First-principles data

Ni5Al3 [Cmmm], Zn substituting for Ni (next to 4 Al and 8 Ni), 1 in 20 by r²SCAN → density of states within about 0.4 eV of the Fermi energy 0.467 states/eV per atom
Cu2GeS3 (100) surface [Cmc21, No. 36], thickness t = 11.0 Å by HISS → theoretical electronic band gap 2.40 eV; vs observed: bulk Cu2GeS3 (Cc): band gap = 1.59 eV (exciton photoluminescence)
barium scandium oxide Ba2Sc2O5 [Pbam, No. 55], Cs_Ba, 1 of 8 replaced by PBEsol → substitution energy 4.49 eV
Sn4SSe7 [Cm], sheet, 1 layer by PET-OMat-S+D3(BJ) (machine-learned potential) → cleavage energy Ecl 0.35 J/m^2
C-type La2O3, Eu_La (site 1 of 2), 1 of 16 replaced by r²SCAN → total magnetization of the cell 6 Bohr magnetons, maximum local spin moment 5.903 Bohr magnetons
vanadium molybdenum silicide VMoSi [P-62m, No. 189], (10-10) facet, thickness t = 23.0 Å by r2SCAN+SOC → density of states within about 0.2 eV of the Fermi energy 0.560 states/eV per atom
intermetallic Ir5CoAl4 (110) surface [P4/mmm, No. 123], thickness t = 4.2 Å by r²SCAN → magnetic moment 0.33 μ_B/atom
YScAuAg [P4mm], (110) surface, 7.3 Å film by PBEsol → work function 3.41 eV